wurtzite MgTe (P6₃mc, #186) was studied in r²SCAN, where its ΔHf equals -1.06 eV atom⁻¹. When MgTe (P63mc) is measured, the formation enthalpy is -208 kJ/mol (powder, tabulated experimental enthalpy).
Within r²SCAN, Y2OsC2 (Pnma) is found to have a ΔHf of -0.50 eV atom⁻¹.